Calculated properties

CdHgSeTe [#160]
functional: GGA-PBEsol
bulk elastic modulus: 45 GPa

Fe3NiSbAs7 [Pm]
functional: PET-OMat-S (machine-learned potential)
bulk elastic modulus: 121 GPa

KNaAg2Se2 [#8]
functional: SevenNet-0 (machine-learned potential)
bulk elastic modulus: 16 GPa

SnPbGe2Se4 [#6]
functional: rVV10
bulk elastic modulus: 28 GPa

Ta4Cr3WN8 [#187]
functional: PET-OMat-S (machine-learned potential)
bulk elastic modulus: 274 GPa

Ga2Al2As3Sb [#25]
functional: GFN1-xTB (tight binding)
bulk elastic modulus: 61 GPa

ZrWC2 [#187]
functional: r²SCAN
bulk elastic modulus: 302 GPa

rock-salt NaCl
functional: GGA-PBE
bulk elastic modulus: 24 GPa
experiment: bulk modulus 25 GPa (halite)

PtNiGe [#59]
functional: GGA-PBEsol
bulk elastic modulus: 199 GPa

Cs4IBr3 [#229]
functional: AM05
bulk elastic modulus: 13 GPa

GaAl5AsP5 [#25]
functional: GFN1-xTB (tight binding)
bulk elastic modulus: 69 GPa

PtNi3GeSi3 [#6]
functional: PET-OMat-S (machine-learned potential)
bulk elastic modulus: 157 GPa

Li2LuBiS4 [C2/m]
functional: GGA-PBEsol
bulk elastic modulus: 51 GPa

Cd4Zn2SeSTe4 [#5]
functional: PET-OMAD-S (machine-learned potential)
bulk elastic modulus: 47 GPa

Rb4MoSe4 [#215]
functional: PET-OMat-S (machine-learned potential)
bulk elastic modulus: 13 GPa

K4Na2Al2As3P [#8]
functional: GGA-PBE
bulk elastic modulus: 22 GPa

YNbO4 [#4]
functional: MACE-MPA-0 (machine-learned potential)
bulk elastic modulus: 129 GPa

CuInSe2 [#156]
functional: PET-MAD-S 1.6 (machine-learned potential)
bulk elastic modulus: 55 GPa
experiment: CuInSe2 (I-42d): bulk modulus 72 GPa (X-ray diffraction in a diamond anvil cell)

NaLi3H4 [Pm-3m]
functional: PBEsol+D3(BJ)
bulk elastic modulus: 36 GPa

Cd5HgS3Te2Se [#6]
functional: PET-OMAD-S+D3(BJ) (machine-learned potential)
bulk elastic modulus: 54 GPa

Sb2STe2 [#12]
functional: PET-MAD-S 1.6+D3(BJ) (machine-learned potential)
bulk elastic modulus: 29 GPa

FeCu [#123]
functional: EAM (force field)
bulk elastic modulus: 122 GPa

ZnTiO3 [#12]
functional: rigid-ion Morse (force field)
bulk elastic modulus: 150 GPa

AgCuAl3 [#156]
functional: PET-MAD-S 1.6 (machine-learned potential)
bulk elastic modulus: 97 GPa